Crystal; Symmetry; System; Theory; Remark; Result; experiment
D019 Ti₃In; -; In-site As, 16.7% As; r²SCAN; -; "lattice constant a 5.854 Å; lattice constant c 4.745 Å; mean distance from the doped site to its 12 nearest neighbours 2.861 Å; change in volume per atom -2.253 %"; -
orthorhombic SrSnSeTe; Pmm2; Sr-site La, 1 in 8; r²SCAN; -; "lattice constant a 4.490 Å; lattice constant b 6.363 Å; lattice constant c 4.720 Å; mean distance from the doped site to its 6 nearest neighbours 3.173 Å; change in volume per atom -0.516 %"; -
tetragonal zircon bismuth vanadium tetraoxide; -; Bi-site In, 1 in 8; HSE; -; "lattice constant a 7.239 Å; lattice constant c 6.409 Å; mean distance from the doped site to its 8 nearest neighbours 2.361 Å; change in volume per atom -1.939 %"; -
tetragonal Ba₅Sr₄; I4/mmm; -; r²SCAN; -; "lattice constant a 14.77 Å; lattice constant c 5.016 Å; density 3.148 g/cm³; mean distance to the nearest neighbour 4.261 Å; shortest distance between two atoms 4.232 Å"; -
CaYSc2Se4; P2/m; -; r²SCAN; -; "lattice constant a 6.911 Å; lattice constant b 3.975 Å; lattice constant c 6.912 Å"; -
hexagonal WC; P-6m2; Cr substituting for W, 1 in 18; r²SCAN; -; "lattice constant a 2.904 Å; lattice constant c 2.825 Å; mean distance from the doped site to its 6 nearest neighbours 2.163 Å; change in volume per atom -0.973 %"; -
triclinic ScHf₅N₅; P1̄; N-site O (site 2 of 3), 1 in 15; r²SCAN; -; "lattice constant a 4.546 Å; lattice constant b 5.531 Å; lattice constant c 6.355 Å; mean distance from the doped site to its 6 nearest neighbours 2.301 Å; change in volume per atom -0.060 %"; -
rhombohedral MgHg₂Zn₂S₅; R3m; -; HSE; -; "lattice constant a 4.005 Å; lattice constant c 49.32 Å"; -
cubic Pt₇Cu; Fm3̄m; Cu-site Pd, 1 in 4; r²SCAN; -; "lattice constant a 7.821 Å; mean distance from the doped site to its 12 nearest neighbours 2.796 Å; change in volume per atom 0.603 %"; -
hexagonal MgZr₆Sn; P6̄m2; -; r²SCAN; -; "lattice constant a 6.329 Å; lattice constant c 5.168 Å"; -
triclinic ScSbSe₂Te; P1; -; r²SCAN+D3(BJ); -; "lattice constant a 3.998 Å; lattice constant b 7.005 Å; lattice constant c 10.09 Å"; -
orthorhombic CsOsNO₃; Pnma; -; HSE; -; "lattice constant a 8.556 Å; lattice constant b 7.426 Å; lattice constant c 8.249 Å; density 4.881 g/cm³; mean distance to the nearest neighbour 1.952 Å; shortest distance between two atoms 1.663 Å"; a = 8.409, b = 7.242, c = 8.089 Å (diffraction, on the paper's own axes)
V2Te; P4/nmm; -; r²SCAN+D3(BJ); -; "lattice constant a 3.213 Å; lattice constant c 10.36 Å"; -
delta-Al₃Ni₂; -; Al-site Zr (6-fold site), 1 in 18; r²SCAN; -; "lattice constant a 4.054 Å; lattice constant c 4.873 Å; mean distance from the doped site to its 6 nearest neighbours 2.501 Å; change in volume per atom 2.645 %"; -
orthorhombic Nb₂Pd₄InGa; Pmmm; -; r²SCAN; -; "lattice constant a 2.917 Å; lattice constant b 5.859 Å; lattice constant c 7.504 Å"; -
monoclinic Hf₂Sn₂Ge₄SO₁₅; Cm; far pair; GGA-PBEsol; -; "lattice constant a 9.363 Å; lattice constant b 12.43 Å; lattice constant c 10.41 Å; shortest distance between the two S atoms 3.284 Å"; -
orthorhombic YScInN₃; Imm2; -; GGA-PBEsol; -; "lattice constant a 3.307 Å; lattice constant b 4.691 Å; lattice constant c 9.815 Å"; -
Zn4SeTe3; P3m1; -; r²SCAN; -; "lattice constant a 4.240 Å; lattice constant c 13.93 Å"; -
trigonal Pb₃SSeTe; P3m1; Se-site Br (site 2 of 2), 1 in 6; r²SCAN; -; "lattice constant a 4.442 Å; lattice constant c 21.38 Å; mean distance from the doped site to its 6 nearest neighbours 3.274 Å; change in volume per atom 0.908 %"; -
Y2TeSe; R3m; P substituting for Se, 1 in 7; r²SCAN; -; "lattice constant a 4.105 Å; lattice constant c 21.79 Å; mean distance from the doped site to its 6 nearest neighbours 2.771 Å; change in volume per atom -0.303 %"; -
hexagonal plutonium(III) hydride (PuH₃); P6₃/mmc; -; GGA-PBEsol; not the ground state; "lattice constant a 3.674 Å; lattice constant c 6.542 Å"; a = 3.78, c = 6.76 Å (PuH3 type, hexagonal)
MgCd2O3; Cmc21; -; HSE; -; "lattice constant a 10.53 Å; lattice constant b 6.067 Å; lattice constant c 5.483 Å; density 5.633 g/cm³; mean distance to the nearest neighbour 2.044 Å; shortest distance between two atoms 1.969 Å"; -
monoclinic HgGe₂Se₂Te; Cm; -; GGA-PBEsol; -; "lattice constant a 7.074 Å; lattice constant b 4.027 Å; lattice constant c 10.05 Å; density 7.364 g/cm³; mean distance to the nearest neighbour 2.740 Å; mean distance from Hg to its 6 nearest neighbours 3.039 Å"; -
hexagonal Ti₇V₃Si₆; P6̄2m; vanadium-site Nb, 1 in 6; r²SCAN; -; "lattice constant a 7.411 Å; lattice constant c 5.066 Å; mean distance from the doped site to its 5 nearest neighbours 2.675 Å; change in volume per atom 0.632 %"; -